DFT results

With revM06, we obtain for anatase TiO2 (#141) (uniaxially strained by -1.5% along [100]) a photon energy at which the absorption coefficient reaches 10 μm⁻¹ of 6.230 eV, a reflectivity at 589 nm of 12.74 %, an optical constant n at 589 nm of 2.110, an extinction coefficient k at 589 nm of 0.000, an optical constant n at 193 nm of 2.948 and an extinction coefficient k at 193 nm of 0.281. When unstrained TiO2 (anatase, I41/amd) is measured, the refractive index is 2.49 (at 589 nm, bulk).
Calculations on AgGaSO (#7) (P1 ordering, 50% unlike pairs) with evGW@r²SCAN yield a photon energy at which the absorption coefficient reaches 10 μm⁻¹ of 3.550 eV, a reflectivity at 589 nm of 16.72 %, an optical constant n at 589 nm of 2.383, an optical constant n at 193 nm of 2.529 and an extinction coefficient k at 193 nm of 1.061.
Calculations on Sc2S3 (R-3m) with MS2 yield a photon energy at which the absorption coefficient reaches 10 μm⁻¹ of 2.787 eV, a reflectivity at 589 nm of 24.16 %, an optical constant n at 589 nm of 2.934, an extinction coefficient k at 589 nm of 0.000, an optical constant n at 193 nm of 1.597 and an extinction coefficient k at 193 nm of 1.373.
With PBEsol, we obtain for GeCO4 (#82) a photon energy at which the absorption coefficient reaches 10 μm⁻¹ of 5.374 eV, a reflectivity at 589 nm of 8.953 %, an optical constant n at 589 nm of 1.854, an extinction coefficient k at 589 nm of 0.000, a min. optical phonon freq. at Γ (imag. as negative) of 196.7 1/cm and an average high-frequency dielectric constant of 3.110.
Calculations on SnSe (tin selenide) (#139) (at the lattice parameters of PbSe) with r²SCAN+rVV10 yield a photon energy at which the absorption coefficient reaches 10 μm⁻¹ of 1.194 eV, a reflectivity at 589 nm of 52.53 %, an optical constant n at 589 nm of 4.413, an extinction coefficient k at 589 nm of 2.808, an optical constant n at 193 nm of 1.279 and an extinction coefficient k at 193 nm of 1.254. In experiments on unstrained SnSe (orthorhombic distorted rock salt, Pnma), the refractive index is 3.9 (300 K).
With HSE06, we obtain for PbZrSe3 (lead zirconium selenide) (#221) a photon energy at which the absorption coefficient reaches 10 μm⁻¹ of 1.615 eV, a reflectivity at 589 nm of 51.79 %, an optical constant n at 589 nm of 4.617, an extinction coefficient k at 589 nm of 2.600, an optical constant n at 193 nm of 1.479 and an extinction coefficient k at 193 nm of 1.388.
Calculations on SbNO2F6 (#65) (under 2 GPa) with DD-r²SCANH yield a photon energy at which the absorption coefficient reaches 10 μm⁻¹ of 10.07 eV, a reflectivity at 589 nm of 2.921 %, an optical constant n at 589 nm of 1.412, an extinction coefficient k at 589 nm of 0.000, an optical constant n at 193 nm of 1.468 and an extinction coefficient k at 193 nm of 0.000.
With rev-vdW-DF2, we obtain for As2SSe2 (#12) (remark: doubtful) a photon energy at which the absorption coefficient reaches 10 μm⁻¹ of 1.112 eV.
With HSE06, we obtain for CsRb2CdF5 (Immm) a photon energy at which the absorption coefficient reaches 10 μm⁻¹ of 7.803 eV, a reflectivity at 589 nm of 3.542 %, an optical constant n at 589 nm of 1.464, an extinction coefficient k at 589 nm of 0.000, an optical constant n at 193 nm of 1.584 and an extinction coefficient k at 193 nm of 0.000.
Calculations on AlB2N2As (#156) with r2SCAN yield a photon energy at which the absorption coefficient reaches 10 μm⁻¹ of 3.656 eV, a reflectivity at 589 nm of 20.99 %, an optical constant n at 589 nm of 2.691, an extinction coefficient k at 589 nm of 0.031, an optical constant n at 193 nm of 3.149 and an extinction coefficient k at 193 nm of 1.125.
Calculations on Li2TlAsS4 (I-42m) (+1.5% biaxial strain in the (100) plane) with HSE06 yield a photon energy at which the absorption coefficient reaches 10 μm⁻¹ of 3.725 eV, a reflectivity at 589 nm of 16.90 %, an optical constant n at 589 nm of 2.396, an extinction coefficient k at 589 nm of 0.000, an optical constant n at 193 nm of 2.293 and an extinction coefficient k at 193 nm of 1.237.
Calculations on MgGa2Te4 (magnesium gallium telluride) (#42) with r2SCAN yield a photon energy at which the absorption coefficient reaches 10 μm⁻¹ of 2.172 eV, a reflectivity at 589 nm of 28.72 %, an optical constant n at 589 nm of 3.250, an extinction coefficient k at 589 nm of 0.419, an optical constant n at 193 nm of 1.592 and an extinction coefficient k at 193 nm of 2.396.
Calculations on tetragonal WO3 (#130) with HSE06 (remark: doubtful: the cell's symmetry or starting geometry may have kept it from a lower structure) yield a photon energy at which the absorption coefficient reaches 10 μm⁻¹ of 2.952 eV, a reflectivity at 589 nm of 21.15 %, an optical constant n at 589 nm of 2.703, an extinction coefficient k at 589 nm of 0.006, an optical constant n at 193 nm of 1.762 and an extinction coefficient k at 193 nm of 2.108. In the lab, WO3 (P21/c) shows a refractive index of 2.3.
Calculations on Li2HgSiSe4 (#31) with r2SCAN yield a photon energy at which the absorption coefficient reaches 10 μm⁻¹ of 2.551 eV, a reflectivity at 589 nm of 24.01 %, an optical constant n at 589 nm of 2.920, an extinction coefficient k at 589 nm of 0.064, an optical constant n at 193 nm of 2.494 and an extinction coefficient k at 193 nm of 1.366.
Calculations on γ-TeO2 (uniaxially strained by +2% along [001]) with SG4 yield a photon energy at which the absorption coefficient reaches 10 μm⁻¹ of 3.324 eV, a reflectivity at 589 nm of 19.36 %, an optical constant n at 589 nm of 2.572, an extinction coefficient k at 589 nm of 0.000, an optical constant n at 193 nm of 1.942 and an extinction coefficient k at 193 nm of 1.626. When unstrained TeO2 (P41212) is measured, the refractive index is 2.27 (at 633 nm).
Calculations on SrPdH6 (R-3m) (on the lattice of SrNiH6) with PBEsol yield a photon energy at which the absorption coefficient reaches 10 μm⁻¹ of 1.989 eV, a reflectivity at 589 nm of 34.33 %, an optical constant n at 589 nm of 3.619, an extinction coefficient k at 589 nm of 0.843, an optical constant n at 193 nm of 1.673 and an extinction coefficient k at 193 nm of 0.914.
Calculations on β-SrGeP2O8 (under biaxial strain of -2.4% in the (001) plane) with HSE06 yield a photon energy at which the absorption coefficient reaches 10 μm⁻¹ of 8.003 eV, a reflectivity at 589 nm of 5.940 %, an optical constant n at 589 nm of 1.645, an extinction coefficient k at 589 nm of 0.000, an optical constant n at 193 nm of 1.791 and an extinction coefficient k at 193 nm of 0.000.
With DD-RSH-CAM, we obtain for ZnO (zinc oxide) (#156) (uniaxially strained by -1.2% along [11-20]) a photon energy at which the absorption coefficient reaches 10 μm⁻¹ of 3.421 eV, a reflectivity at 589 nm of 9.715 %, an optical constant n at 589 nm of 1.906, an extinction coefficient k at 589 nm of 0.000, an optical constant n at 193 nm of 1.847 and an extinction coefficient k at 193 nm of 0.327. In experiments on unstrained ZnO (zincite, P63mc), the refractive index is 2.004 (at 589 nm).
With PBEsol, we obtain for InGa4AlSb6 (Pmm2) a photon energy at which the absorption coefficient reaches 10 μm⁻¹ of 1.344 eV, a reflectivity at 589 nm of 44.91 %, an optical constant n at 589 nm of 4.268, an extinction coefficient k at 589 nm of 1.800, an optical constant n at 193 nm of 0.700 and an extinction coefficient k at 193 nm of 2.153.
Calculations on CaGeC2O6 (R-3) (on the lattice of CaSnC2O6) with PBEsol yield a photon energy at which the absorption coefficient reaches 10 μm⁻¹ of 3.699 eV, a reflectivity at 589 nm of 11.81 %, an optical constant n at 589 nm of 2.047, an extinction coefficient k at 589 nm of 0.000, an optical constant n at 193 nm of 2.126 and an extinction coefficient k at 193 nm of 1.053.
Calculations on LiCa2AgCl6 (lithium calcium silver chloride) (#146) with HSEsol yield a photon energy at which the absorption coefficient reaches 10 μm⁻¹ of 6.449 eV, a reflectivity at 589 nm of 7.345 %, an optical constant n at 589 nm of 1.744, an extinction coefficient k at 589 nm of 0.000, an optical constant n at 193 nm of 2.307 and an extinction coefficient k at 193 nm of 0.119.
With r²SCAN50, we obtain for Ca2CdZnSe4 (Pmm2) a photon energy at which the absorption coefficient reaches 10 μm⁻¹ of 5.275 eV, a reflectivity at 589 nm of 10.91 %, an optical constant n at 589 nm of 1.986, an extinction coefficient k at 589 nm of 0.000, an optical constant n at 193 nm of 2.854 and an extinction coefficient k at 193 nm of 0.468.
Calculations on SrHfPb2O6 (strontium hafnium lead oxide) (#216) with DD-RSH-CAM yield a photon energy at which the absorption coefficient reaches 10 μm⁻¹ of 5.897 eV, a reflectivity at 589 nm of 12.58 %, an optical constant n at 589 nm of 2.099, an extinction coefficient k at 589 nm of 0.000, an optical constant n at 193 nm of 3.219 and an extinction coefficient k at 193 nm of 1.200.
Calculations on Mg3N2 (magnesium nitride) (#164) with r2SCAN yield a photon energy at which the absorption coefficient reaches 10 μm⁻¹ of 3.700 eV, a reflectivity at 589 nm of 15.97 %, an optical constant n at 589 nm of 2.331, an extinction coefficient k at 589 nm of 0.000, an optical constant n at 193 nm of 2.376 and an extinction coefficient k at 193 nm of 0.976. When Mg3N2 (Ia-3) is measured, the refractive index is 2.3 (film, at 886 nm, spectroscopic ellipsometry).
With HSE12, we obtain for KCuSe (P63/mmc) a photon energy at which the absorption coefficient reaches 10 μm⁻¹ of 2.593 eV, a reflectivity at 589 nm of 18.57 %, an optical constant n at 589 nm of 2.461, an extinction coefficient k at 589 nm of 0.331, an optical constant n at 193 nm of 1.773 and an extinction coefficient k at 193 nm of 1.004.
Calculations on orthorhombic AgCNS with DD-r²SCANH yield a photon energy at which the absorption coefficient reaches 10 μm⁻¹ of 5.438 eV, a reflectivity at 589 nm of 10.04 %, an optical constant n at 589 nm of 1.928, an extinction coefficient k at 589 nm of 0.000, an optical constant n at 193 nm of 2.872 and an extinction coefficient k at 193 nm of 0.955.
With MN12-L, we obtain for β-AgBiSe2 a photon energy at which the absorption coefficient reaches 10 μm⁻¹ of 1.608 eV, a reflectivity at 589 nm of 55.80 %, an optical constant n at 589 nm of 6.290, an extinction coefficient k at 589 nm of 1.942, an optical constant n at 193 nm of 1.120 and an extinction coefficient k at 193 nm of 1.520.
With PBEsol, we obtain for MgZnGa2Al2O8 (#44) a photon energy at which the absorption coefficient reaches 10 μm⁻¹ of 4.603 eV, a reflectivity at 589 nm of 10.36 %, an optical constant n at 589 nm of 1.949, an extinction coefficient k at 589 nm of 0.000, an optical constant n at 193 nm of 2.105 and an extinction coefficient k at 193 nm of 0.350.
With AM05, we obtain for diamond cubic Si (Fd-3m) a photon energy at which the absorption coefficient reaches 10 μm⁻¹ of 2.555 eV, a reflectivity at 589 nm of 41.18 %, an optical constant n at 589 nm of 4.582, an extinction coefficient k at 589 nm of 0.000, an optical constant n at 193 nm of 0.790 and an extinction coefficient k at 193 nm of 2.632. When Si (Fd-3m) is measured, the refractive index is 3.5 (typical value).
With HSE06+D3(BJ), we obtain for BTe (#164) a photon energy at which the absorption coefficient reaches 10 μm⁻¹ of 3.586 eV, a reflectivity at 589 nm of 25.91 %, an optical constant n at 589 nm of 3.074, an extinction coefficient k at 589 nm of 0.000, an optical constant n at 193 nm of 2.015 and an extinction coefficient k at 193 nm of 2.828.
Calculations on Cu2SnZnO4 (P2/m) (at 16 GPa) with r2SCAN yield a photon energy at which the absorption coefficient reaches 10 μm⁻¹ of 3.066 eV, a reflectivity at 589 nm of 18.36 %, an optical constant n at 589 nm of 2.499, an extinction coefficient k at 589 nm of 0.018, an optical constant n at 193 nm of 1.653 and an extinction coefficient k at 193 nm of 0.688.
With PBEsol, we obtain for CaSiF6 (R-3) (+2% uniaxial strain along [0001]) a photon energy at which the absorption coefficient reaches 10 μm⁻¹ of 8.820 eV, a reflectivity at 589 nm of 2.790 %, an optical constant n at 589 nm of 1.401, an extinction coefficient k at 589 nm of 0.000, an optical constant n at 193 nm of 1.489 and an extinction coefficient k at 193 nm of 0.000.